When a (0 0 1)-oriented SnCu$_8$ surface [I4/mmm] (5.6 Å film) is calculated with HISS, the calculated electronic band gap is 0.00 eV.

When Hg$_3$CdBeS$_5$ [P1] is calculated with GW (G0W0 from PBEsol), the calculated electronic band gap is 1.13 eV.

We ran HSE06 on a (11$\bar{2}$0)-oriented SnCdPb$_2$Te$_4$ surface [R3m] (8.9 Å film) and found that its calculated electronic band gap is 1.19 eV.

When H3CdSBr3 [P1] is calculated with evGW0@PBEsol, the calculated electronic band gap is 4.47 eV.

We ran HSE12s on a (1 0 0)-oriented Sn$_6$Au$_2$Pd surface [C2/m] (5.0 Å film) and found that its calculated electronic band gap is 0.00 eV.

We ran HISS on the (010) surface of HgZn2SSe2 [Cm] (4.0 Å film) and found that its calculated electronic band gap is 3.23 eV.

We ran HSE06 on Bi$_3$Ga$_2$AlCd$_3$Te$_3$ [Cm] and found that its calculated electronic band gap is 0.00 eV.

We ran HSE06 on a (0 1 0)-oriented NbRbS$_3$ surface [Cmc2$_1$] (6.1 Å film) and found that its calculated electronic band gap is 0.90 eV.

We ran HSE06 on a (1 0 0)-oriented AlGdO$_3$ perovskite surface (8.0 Å film) and found that its calculated electronic band gap is 4.78 eV. When bulk AlGdO3 (Pnma) is measured, the optical gap is 7.08 eV (host exciton energy).

We ran HSE06 on PbSrK$_2$Ge$_2$O$_7$ [P3] and found that its calculated electronic band gap is 4.87 eV.

We ran HSE06 on CoSr$_3$C$_3$N$_3$ [P6$_3$/m] and found that its calculated electronic band gap is 1.74 eV.

When a (0 0 1)-oriented Sb$_5$Se$_8$ surface [F$\bar{4}$3m] (17.5 Å film) is calculated with HSEsol, the calculated electronic band gap is 0.00 eV.

When a (11$\bar{2}$0)-oriented BeSrAsH surface [P3m1] (9.9 Å film) is calculated with r²SCAN, the calculated electronic band gap is 1.55 eV.

We ran evGW@r²SCAN on Cu$_4$C$_4$N$_4$SeS$_3$ [R3m] and found that its calculated electronic band gap is 3.61 eV.

When a (0 1 0)-oriented Cd$_2$MgS$_3$ surface [Cmc2$_1$] (7.1 Å film) is calculated with r²SCAN, the calculated electronic band gap is 2.61 eV.

We ran PBEsol on a (1 1 0)-oriented NiLa$_2$ surface [C2/m] (3.5 Å film) and found that its calculated electronic band gap is 0.00 eV.

When ZnTeO$_3$ [Pnma] is calculated with rev-vdW-DF2, the calculated electronic band gap is 3.12 eV.

We ran HSE12 on a (1 0 1)-oriented MgS surface [P4$_2$/mnm] (10.5 Å film) and found that its calculated electronic band gap is 4.48 eV.

When Co$_3$VZr$_2$ [R$\bar{3}$m] is calculated with HSE12s, the calculated electronic band gap is 0.00 eV.

We ran r²SCAN on a (1 0 0)-oriented LiCsCl$_2$ surface [P4/nmm] (12.1 Å film) and found that its calculated electronic band gap is 5.63 eV.

We ran SOGGA on a (1 0 0)-oriented Cd$_3$Mg$_2$S$_5$ surface [I$\bar{4}$m2] (8.2 Å film) and found that its calculated electronic band gap is 2.12 eV.

We ran HSE06 on the (11-20) surface of KZnSb [P63/mmc] (6.7 Å film) and found that its calculated electronic band gap is 1.43 eV.

We ran HSE06 on a (1 0 0)-oriented SnSe$_3$ surface [P2$_1$/m] (11.2 Å film) and found that its calculated electronic band gap is 0.49 eV.

We ran HSE06 on Ta2Ni4AlGe5 [I4/mmm] and found that its calculated electronic band gap is 0.00 eV.

When a (0 0 1)-oriented Zn$_8$Ag$_2$Ir surface [Immm] (11.4 Å film) is calculated with HSE06, the calculated electronic band gap is 0.00 eV.

We ran PBEsol on a (0 1 0)-oriented TlAgS surface [Pnma] (8.7 Å film) and found that its calculated electronic band gap is 1.27 eV.

When a film, in (110) orientation, of CuIr (about 8 Å thick ({110} on the underlying tetragonal axes)) is calculated with HSE06, the calculated electronic band gap is 0.00 eV.

When AlGaNSb [Cc] is calculated with HSE06, the calculated electronic band gap is 1.13 eV.

When WYN$_2$ [Pnma] is calculated with HSE06, the calculated electronic band gap is 0.00 eV.

We ran HSE03 on a film, in (11$\bar{2}$0) orientation, of SnTa$_4$C$_2$P (about 8 Å thick (on the ordered crystal's own axes)) and found that its calculated electronic band gap is 0.00 eV.

When Cu2I4BrCl [Pm] is calculated with HSE06, the calculated electronic band gap is 1.45 eV.

We ran HSE12s on Pd2Au6Al [C2/m] and found that its calculated electronic band gap is 0.00 eV.